First-principles data

r2SCAN run on MgY2Te4(010) surface in No. 12, d_slab = 8.5 Å finished: electron affinity = 3.73 eV
PBEsol+D3(BJ) run on LiCd2GaTe4 in No. 121 finished: hole conductivity effective mass (directional harmonic mean) = 0.272 m₀, isotropic shear modulus μ (Hill approximation) = 12.98 GPa, Young's modulus (Voigt–Reuss–Hill average) = 35.09 GPa, elastic stiffness coefficient c11 = 50.49 GPa, elastic stiffness coefficient c12 = 32.53 GPa, elastic stiffness coefficient c13 = 34.85 GPa
HSE06 run on NaLi2TeF in No. 123 finished: mixing energy relative to Na3TeF and Li3TeF in the Pm-3m structure = 48.87 meV/atom
PBEsol run on PbCd4Te5(100) surface in No. 44, d_slab = 4.6 Å finished: theoretical band gap = 2.02 eV
HSE06 run on BaSr3Pd(100) surface in No. 107, d_slab = 9.1 Å finished: density of electronic states g(E) within roughly 0.2 eV on either side of the Fermi level = 0.602 states/eV per atom
r2SCAN+SOC run on Pd3Al in No. 140, Sn substituting for Al, site fraction 1/8 finished: density of electronic states g(E) within roughly 0.4 eV on either side of the Fermi level = 0.497 states/eV per atom
r2SCAN+D3(BJ) run on Sc2NO(001) surface in No. 15, d_slab = 8.9 Å finished: surface energy = 1.72 J m-2
r2SCAN+SOC run on TiPtAuCu in No. 119 (remark: doubtful: the average over energy may be far from the value at the Fermi level itself, and can even change the other way) finished: density of electronic states g(E) within roughly 0.2 eV on either side of the Fermi level = 0.527 states/eV per atom
HSEsol run on Mo4SSe5Te2 in P3m1 finished: theoretical max. energy gap near EF = 0.828 eV, theoretical energy separation between the highest filled and lowest empty states = 0.828 eV
HSE06 run on B19 TiAu martensite(100) surface, d_slab = 18.4 Å finished: density of electronic states g(E) within roughly 0.2 eV on either side of the Fermi level = 0.519 states/eV per atom, spin polarization near EF = -3.17 %, maximum spin magnetic moment on a single atom = 1.314 Bohr magnetons
r2SCAN run on Ni3Ge, (100)-oriented slab, slab thickness of about 9 Å finished: theoretical band gap = 0.00 eV
SevenNet-0 (machine-learned potential) run on TaNbCAs in No. 164, Sn substituting for As, site fraction 1/8 finished: ΔE_sub = 1.11 eV
MS2 run on Ca3MgMo4O16 in C2 (remark: doubtful) finished: conduction-band effective mass = 4.85 m₀
optB86b-vdW run on WPt4(110) surface in No. 87, d_slab = 4.4 Å (remark: doubtful: it includes the strain energy of another functional's geometry) finished: surface energy = 2.58 J m-2
r2SCAN run on In3GaP4 in No. 221 finished: theoretical band gap = 0.00 eV [experimental value: In0.75Ga0.25P (P63mc): band gap = 1.6 eV (nanostructure, 10 K, photoluminescence assigned to band-to-band emission)]
PBEsol run on Hf2Ta2CN3 in No. 164 finished: bulk modulus B0 = 313 GPa
PBEsol run on LiLuS2 in R-3m finished: isotropic shear modulus μ (Hill approximation) = 36.30 GPa, Young's modulus (Voigt–Reuss–Hill average) = 89.20 GPa, elastic stiffness coefficient c11 = 128.8 GPa, elastic stiffness coefficient c12 = 31.85 GPa, elastic stiffness coefficient c13 = 24.72 GPa, elastic stiffness coefficient c33 = 84.32 GPa
r2SCAN run on Mn4AlGe in No. 26, neutral Mn antisite on the Al site, 24-atom supercell finished: avg. 1NN radial relaxation around the defect (+ outward, − inward) = -0.004 Å, largest atomic shift in the host crystal = 0.110 Å
HSE06 run on Ca3CrN3(001) surface in No. 63, d_slab = 10.0 Å (remark: doubtful: it includes the strain energy of another functional's geometry) finished: surface energy = 0.85 J m-2
r2SCAN run on AlInB4N2Sb4 in No. 8 finished: average bond length from Al to its 3 closest atoms = 2.020 Å, average bond length from In to its 3 closest atoms = 2.312 Å
r2SCAN run on rock-salt GaTe in Fm-3m, (001) surface, 17.4 Å film finished: density of electronic states g(E) within roughly 0.2 eV on either side of the Fermi level = 0.356 states/eV per atom
PBEsol run on PtAu in No. 194 finished: density of electronic states g(E) within roughly 0.4 eV on either side of the Fermi level = 0.728 states/eV per atom
PBEsol run on Y5Sb3 in No. 193, neutral Y vacancy (8-fold site), 32-atom cell, Sb-rich growth conditions finished: E_form = -0.38 eV
SCAN+rVV10 run on MgLaPd2Ga in No. 119, neutral Ga antisite on the La site, 25-atom supercell finished: density of electronic states g(E) within roughly 0.4 eV on either side of the Fermi level = 0.467 states/eV per atom